DFT results

YHSe2 [Pmn2_1] was studied in LDA, where its E_form equals -1.23 eV per atom.

Within r2SCAN+rVV10, ZnSr2O3 [Immm] is found to have an E_form of -2.51 eV per atom.

Ga2PdLaSi [Imm2] was studied in HSE06, where its E_form equals -0.85 eV per atom.

Ba2LaNbO6 [C2/m] was studied in MACE-MPA-0 (machine-learned potential), where its E_form equals -3.13 eV per atom.

CuMnSrP2 [I-4m2] was studied in PET-OMat-S (machine-learned potential) (remark: not the ground state), where its E_form equals -0.66 eV per atom.

Within vdW-DF-C09, CdPd5As [P4/mmm] (remark: doubtful: it includes the strain energy of another functional's geometry) is found to have an E_form of -0.33 eV per atom.

Within optB86b-vdW, InBa2O3F [P4/nmm] (remark: doubtful: it includes the strain energy of another functional's geometry) is found to have an E_form of -2.77 eV per atom.

Within r2SCAN, MgHg2Zn2O5 [R3m] is found to have an E_form of -1.26 eV per atom.

TaWMo2P4 [Amm2] was studied in LDA, where its E_form equals -0.77 eV per atom.

LiYPdSn [F-43m] was studied in MS2, where its E_form equals -0.87 eV per atom.

Within PET-MAD-S 1.6 (machine-learned potential), Al2La2Te [R-3m] is found to have an E_form of -1.10 eV per atom.

AgCuBeGeS4 [I-4] was studied in MACE-MPA-0 (machine-learned potential), where its E_form equals -0.42 eV per atom.

AgReF6 [R-3] was studied in LDA (remark: doubtful: it includes the strain energy of another functional's geometry), where its E_form equals -1.92 eV per atom.

ZrSb2 [P4/nmm] was studied in MS1, where its E_form equals -0.57 eV per atom.

BeHg2CdTe4 [I-4] was studied in r2SCAN+D3(BJ)-ATM, where its E_form equals -0.32 eV per atom.

PtCr3N [Pm-3m] was studied in MACE-MPA-0 (machine-learned potential) (remark: not the ground state), where its E_form equals -0.38 eV per atom.

Nb2Fe [I4/mcm] was studied in HSE06, where its E_form equals 0.40 eV per atom.

Within r2SCAN, PbF3 [Fm-3m] is found to have an E_form of -2.28 eV per atom.

Sc2Te2Se [Cc] was studied in AM05, where its E_form equals -1.34 eV per atom.

Within HSE06, PtFe [Pmma] is found to have an E_form of -0.47 eV per atom. As measured, PtFe (P4/mmm) has a formation enthalpy of -46 kJ/mol (high-temperature direct synthesis calorimetry).

Within PBEsol, HfY2N [Immm] is found to have an E_form of -0.89 eV per atom.

Within RPA@r2SCAN, Sc2CS [I-42d] is found to have an E_form of -1.16 eV per atom.

Within PBEsol, Cd4AuZr [P6/mmm] is found to have an E_form of -0.11 eV per atom.

Within HSE06, GaLi5O4 [P2/m] is found to have an E_form of -1.95 eV per atom.

Ni3CrS4 [P-43m] was studied in r2SCAN+rVV10, where its E_form equals -0.62 eV per atom.

Within BEEF-vdW, Rh4TiIn3 [P4/mmm] is found to have an E_form of -0.53 eV per atom.

Within LAK, ZrSc4N4 [I4/m] (remark: doubtful: it includes the strain energy of another functional's geometry) is found to have an E_form of -1.80 eV per atom.

Sn2Cd2MgSe5 [R3m] was studied in r2SCAN, where its E_form equals -0.70 eV per atom.

Ga2Cu2ScMg [P-3m1] was studied in HSE06 (remark: doubtful: it includes the strain energy of another functional's geometry), where its E_form equals -0.39 eV per atom.

Cu2AuPd [R3m] was studied in r2SCAN, where its E_form equals -0.01 eV per atom.

Within PBEsol+D3(BJ), AgLiNaSb [F-43m] is found to have an E_form of -0.42 eV per atom.

Within BEEF-vdW, Cd5MgS4Se2 [Pmm2] is found to have an E_form of -0.79 eV per atom.